* half-Heusler LaPdBi: RPBE volume 28.9 Å³ per atom
* zinc blende mercuric telluride: LDA volume 33.3 Å³ per atom [experimental value: volume 34.01 Å³/atom (diffraction)]
* calcium acetylide [I4/mmm]: r2SCANh volume 15.9 Å³ per atom [experimental value: CaC2 (P-1): volume 16.32 Å³/atom (diffraction)]
* indium(III) antimonide-I: r2SCAN+D4 volume 34.8 Å³ per atom [experimental value: volume 33.98 Å³/atom (diffraction)]
* europium [Im-3m]: rev-vdW-DF2 longitudinal speed of sound 2.12 km/s, transverse speed of sound 1.22 km/s, Debye temperature 111 K [experimental value: Eu (phase not stated): Debye temperature 118 K (from elastic constants, at 0 K)]
* defect chalcopyrite CdIn2Te4 [I-4]: vdW-DF3-opt2 energy of formation -0.32 eV per atom
* YbAl2 [Fd-3m]: r2SCAN0 lattice constant a 7.935 Å [experimental value: a = 7.877 Å (Cu2Mg type)]
* h-lutetium manganite [P6_3cm]: BLYP spin moment of Mn 3.06 μB [experimental value: ordered moment 3.7 μB (hexagonal, for Mn, 4.2 K)]
* cubic Laves phase ZrMo2: SCAN bulk modulus 199 GPa [experimental value: bulk modulus 200.4 GPa (C15, sample with 5% Mo second phase, 0.7% porosity, ultrasonic velocities)]
* hexagonal Pd2Ge: r2SCAN+rVV10 cohesive energy 4.86 eV per atom
* chromium carbonyl [Pnma]: rVV10 energy of formation -0.81 eV per atom
* antifluorite dirubidium oxide: revPBE lattice constant a 7.016 Å [experimental value: a = 6.74 Å (fluorite, X-ray diffraction)]